First-principles data

Mg2ScTa (Pmm2, orthorhombic) | DFT (PBEsol) | d_max from Sc to its first coordination shell 3.175 Å
ilmenite-type CdSnO3, +3% (10-10) biaxial strain | DFT (PBEsol) | cell length c 15.44 Å | density 6.870 g/cm³ | mean distance to the closest neighbouring atom 2.104 Å | min. O–1NN distance 2.062 Å | d_max from O to its first coordination shell 2.285 Å | lattice strain perpendicular to the (10-10) planes -2.602 %; vs experiment: unstrained CdSnO3 (R-3): a = 5.453, c = 14.96 Å; unstrained CdSnO3 (perovskite type, Pnma): density = 7.615 g/cm³ (X-ray cell volume)
NbPtSe4 (P2/m, monoclinic) | PBE+D3(BJ) | density 7.816 g/cm³ | mean distance to the closest neighbouring atom 2.553 Å | a-axis length 5.661 Å | lattice parameter b 3.628 Å | cell length c 6.247 Å | cell angle beta (conventional cell) 90.78 deg
rutile SnO2 (P42/mnm, tetragonal), -3% uniaxial deformation along [001], cell otherwise fixed | DFT (PBEsol) | theoretical VBM–CBM gap 1.28 eV; vs experiment: SnO2 (P42/mnm): band gap = 3.6 eV (n-type)
GaAlNP (R3m, rhombohedral) | PET-OMAD-S (machine-learned potential) | bulk modulus B_0 116 GPa
Bi2Te2Se, isolated sheet, strained +3% along both in-plane axes | MS2 (remark: doubtful) | electron affinity (EA) 5.31 eV
CSi5 (P3m1, trigonal) | PBE+D2 (remark: doubtful: it includes the strain energy of another functional's geometry) | enthalpy of formation 0.26 eV per atom
Zr2TiN3 (P2/m) | PW91 | volume 11.5 Å3/atom